Simulation summary

Calculations on Cu2ScInW4O16 (space group C2, monoclinic) with DFT-r2SCAN (remark: doubtful: it includes the strain energy of another functional's geometry) yield a formation energy referenced to the C2/c phases of CuInW2O8 and CuScW2O8 of 0.249 meV per atom.
Calculations on the (10-10) facet of 2H-SiGe (6.8 Å film, hydrogen-capped) with DFT-PBEsol yield an E_vac − E_CBM of 3.56 eV.
With DFT-PBEsol, we obtain for B2 LiAg a bulk modulus B_0 of 50 GPa.
Calculations on the (100) facet of In3P2Sb (space group I-4m2, tetragonal) (8.6 Å film) with DFT-PBEsol yield a surface energy γ of 0.55 J/m^2.
Calculations on MgZnO2 (space group R-3m) with r2SCAN+D4 yield a computed largest E_g near the Fermi energy of 3.359 eV and a computed gap between the highest occupied and lowest unoccupied levels of 3.359 eV. When Mg0.5Zn0.5O (alloy) is measured, the band gap is 4.5 eV (film).
Calculations on the (110) facet of HfZrC2 (space group P4/mmm, tetragonal) (9.2 Å film) with rev-vdW-DF2 yield a D(E) averaged from about 0.2 eV below to about 0.2 eV above E_F of 0.174 states/eV per atom.
With DFT-PBE, we obtain for the (100) surface of GdCuAs2 (space group P4/nmm) (7.9 Å film) an average nearest-neighbor distance ⟨d_NN⟩ of 2.565 Å, a height difference between the highest and lowest nuclei in the film of 6.504 Å and a shortest interatomic distance of 2.348 Å.
With DFT-PBE, we obtain for the (111) facet of L12 TiPd3 (4.5 Å film) a work function φ of 4.79 eV.
With GW (G₀W₀@PBEsol), we obtain for Rb2ScInF6 (space group Fm-3m) a computed energy gap of 6.35 eV.
With DFT-r2SCAN, we obtain for Nb substituting for Ti (site 1 of 2) in HfTi3O8 (space group C222, orthorhombic) (1 in 9) (remark: doubtful: it includes the strain energy of another functional's geometry) a ΔE_sub of 1.61 eV.
Calculations on the (010) surface of TiSnO4 (space group Cmmm) (13.3 Å film) with DFT-PBE yield an ionization energy of 7.29 eV.
Calculations on rocksalt SnSe with RPBE yield a volume per atom of 29.5 Å^3/atom. When SnSe (Fm-3m) is measured, the volume is 27.27 Å³/atom (diffraction).
With DFT-PBEsol, we obtain for the (100) surface of InGaAlAs3 (space group Imm2) (6.2 Å film) (remark: doubtful: the gap is so narrow that the bands may be crossed or inverted) a computed energy gap of 0.12 eV.
Calculations on Ru substituting for Ir in SrIr2 (space group Fd-3m) (25% Ru) with DFT-PBE (remark: doubtful: the average over energy may be far from the value at the Fermi level itself, and can even change the other way) yield a D(E) averaged from about 0.4 eV below to about 0.4 eV above E_F of 1.002 states/eV per atom.
With DFT-PBEsol, we obtain for TaNb (space group Pm-3m, cubic) a crystallographic density D_x of 12.93 g/cm3, an average nearest-neighbor distance ⟨d_NN⟩ of 2.838 Å, an average distance from Nb to its 8 nearest neighbors of 2.838 Å and an average distance from Ta to its 8 nearest neighbors of 2.838 Å.
With DFT-PBEsol, we obtain for Hf2ZrTiO8 (space group Pm, monoclinic) an a-axis length of 5.699 Å, a length of lattice vector b of 3.393 Å and a c of 7.281 Å.
Calculations on the (100) facet of W2Mo3 (space group C2/m, monoclinic) (12.9 Å film) with DFT-PBE yield a surface energy γ of 3.03 J/m^2.
Calculations on Zr substituting for Y in YAlO3 (space group Imma, orthorhombic) (1 in 8) with DFT-PBE (remark: doubtful: it includes the strain energy of another functional's geometry) yield a ΔE_sub of 2.88 eV.
With DFT-r2SCAN, we obtain for the (11-20) surface of TaSiC2 (space group R3m) (9.6 Å film) a work function φ of 3.98 eV.
With DFT (LDA), we obtain for a 2D sheet of Pt4SeS7 (space group P3m1, trigonal) (2 layers) (remark: doubtful) an E_vac − E_CBM of 4.87 eV.
With MACE-MPA-0 (machine-learned potential), we obtain for the (0001) facet of BaSn3 (space group P6_3/mmc, hexagonal) (5.4 Å film) a surface energy γ of 0.29 J/m^2.
With revTPSS, we obtain for Si substituting for Al in B2 RuAl (space group Pm-3m) (1 in 16) a D(E) averaged from about 0.4 eV below to about 0.4 eV above E_F of 0.692 states/eV per atom.
With DFT-PBE, we obtain for the (11-20) surface of 15R-ZnS (space group R3m) (5.8 Å film) an ionization energy of 6.15 eV. Experimentally, ZnS (phase not stated) has an ionisation energy of 7.5 eV.
With DFT-PBEsol, we obtain for Ge3Si (space group C2/m, monoclinic) a volume per atom of 22.2 Å^3/atom.
Calculations on a 2D sheet of B3P2N (space group Cmcm, orthorhombic) (1 layer) with DFT-r2SCAN yield an ionization energy of 4.53 eV.
Calculations on the (11-20) facet of Ga5PAs2Sb2 (space group R3m, rhombohedral) (6.2 Å film) with LAK yield an E_vac − E_CBM of 4.61 eV.
Calculations on the (11-20) facet of KScO2 (space group R-3m, rhombohedral) (6.4 Å film) with DFT (LDA) yield an E_vac − E_CBM of 1.37 eV.
Calculations on a 2D sheet of InGaSe2 (space group P3m1, trigonal) (2 layers) with DFT (LDA) (remark: doubtful) yield an E_vac − E_CBM of 4.85 eV.
Calculations on FeAl (space group R-3m) with WC yield a magnetization M of 0.34 μ_B/atom.
With DFT-HSE06, we obtain for a 2D sheet of rhombohedral SbI3 (space group R-3, rhombohedral) (2 layers) an E_vac − E_CBM of 3.81 eV.
Calculations on a 2D sheet of HfTaSn2S8 (space group P2/m, monoclinic) (1 layer) with PBE+D3(BJ) yield a formation energy of -0.83 eV per atom.
With DFT (LDA), we obtain for In2TeP (space group R-3m, rhombohedral) a D(E) averaged from about 0.4 eV below to about 0.4 eV above E_F of 0.260 states/eV per atom.